optB86b-vdW predicts that monoclinic Bi2O4Sr (space group #12) (same cell size and shape as CaBi2O4) has a calculated band gap of 1.72 eV.

rev-vdW-DF2 predicts that tetragonal Au3InSb2 (space group #139) has a calculated band gap of 0.00 eV.

r²SCAN predicts that orthorhombic Ag3Pd5 (space group #65) has a calculated band gap of 0.00 eV.

PBEsol predicts that GaAl3N4 (space group R-3m) (-3% biaxial strain in the (0001) plane) has a calculated band gap of 3.19 eV. Measurements on Al0.75Ga0.25N (alloy, wurtzite, P63mc) find a band gap of 5.25 eV (film, 300 K, deep-UV photoluminescence).

LAK predicts that tetragonal AsBi3Cd4K2Na2 (space group #107) has a calculated band gap of 0.00 eV.

LMBJ predicts that BaSrZr2O6 (space group Imm2) (on the lattice of BaSrPb2O6) has a calculated band gap of 4.34 eV.

mBEEF gives tetragonal AlGaNa2O4 (space group #82) a calculated band gap of 4.35 eV.

SCAN+rVV10 predicts that RuCo2Ni2 (space group R-3m) (+1.6% biaxial strain in the (0001) plane, other dimensions held) has a calculated band gap of 0.00 eV.

PBEsol gives rhombohedral B2Ga5InSb8 (space group #160) a calculated band gap of 0.00 eV.

HSE06+D3(BJ) predicts that trigonal Mo3Se7TaTe (space group #156) has a calculated band gap of 0.00 eV.

GW (G0W0@HSE06) gives delafossite AgAlO2 (space group R-3m) (-0.75% biaxial strain in the (10-10) plane) a calculated band gap of 3.35 eV. When unstrained AgAlO2 (R-3m) is measured, the optical gap is 3.6 eV (powder, diffuse reflectance).

DD-r²SCANH predicts that w-BN (space group P63mc) has a calculated band gap of 7.35 eV. Experiment gives BN (h-BN, P63/mmc) a band gap of 5.9 eV (approximate).

LDA predicts that tetragonal Al2Se4Te (space group #87) (under uniaxial strain of -1% in the [110] direction) (remark: doubtful: the k-points may have missed a band edge, or a crossing of bands) has a calculated band gap of 1.30 eV.

HSE06 gives SnSi4Ge2C (space group Pm) (+2% biaxial strain in the (001) plane, other dimensions held) a calculated band gap of 0.00 eV.

LDA gives trigonal CaSi2SrZn2 (space group #164) a calculated band gap of 0.00 eV.

HSE06 predicts that Rb2PtBr6 (space group Fm-3m) (on the lattice of Rb2PtCl6) has a calculated band gap of 2.02 eV.

HSE06 predicts that W3Ga (space group Pm-3n) has a calculated band gap of 0.00 eV.

HISS+SOC gives CaLaNi (space group I4mm) a calculated band gap of 0.00 eV.

HSE06 predicts that SrLu2S2H4 (space group I4/mmm) (+1% uniaxial strain along [100], other dimensions held) has a calculated band gap of 1.26 eV.

PBEsol0 predicts that monoclinic Hg3MgSSe2Te (space group #8) (under biaxial strain of +2.4% in the (100) plane) has a calculated band gap of 1.12 eV.

DSH predicts that orthorhombic BaSe3Zr (space group #65) has a calculated band gap of 1.00 eV.

r²SCAN50 gives tetragonal Cu2Se (space group #96) (same cell size and shape as Cu2S) a calculated band gap of 3.26 eV. Measurements on unstrained Cu2Se (α, Fm-3m) find a band gap of 1.25 eV.

HSE06 gives HfNiZn2 (space group F-43m) a calculated band gap of 0.00 eV.

HSE06 predicts that hexagonal MoO3 (space group #173) has a calculated band gap of 3.59 eV. In the lab, MoO3 (Pnma) shows a band gap of 2.9 eV.

B1WC predicts that orthorhombic CaHf2O6Pb (space group #44) (under biaxial strain of +2% in the (100) plane) has a calculated band gap of 4.36 eV.

r²SCAN predicts that monoclinic Cr5Cu (space group #10) has a calculated band gap of 0.00 eV.

HSEsol predicts that CuInAg (space group P21/m) has a calculated band gap of 0.00 eV.

HSE06 predicts that rhombohedral AlAsCdSe (space group #160) has a calculated band gap of 1.95 eV.

PBE0-1/3+SOC predicts that monoclinic Be2MgS2Se (space group #9) (under uniaxial strain of +2.4% in the [001] direction) has a calculated band gap of 5.08 eV.

HSE06 gives tetragonal GaNbPd6 (space group #123) (same cell size and shape as NbNi6Ga) a calculated band gap of 0.00 eV.

r²SCAN-L predicts that antifluorite Mg2Ge (space group Fm-3m) has a calculated band gap of 0.40 eV. As measured, it has a band gap of 0.53 eV (300 K, indirect).

HSE06 predicts that monoclinic MgO3Sn (space group #11) has a calculated band gap of 4.13 eV. In the lab, MgO3Sn (phase not stated) shows an optical gap of 3.38 eV (film, direct allowed, spray-deposited from 1:1 Mg:Sn solution, annealed at 500 C, Tauc plot).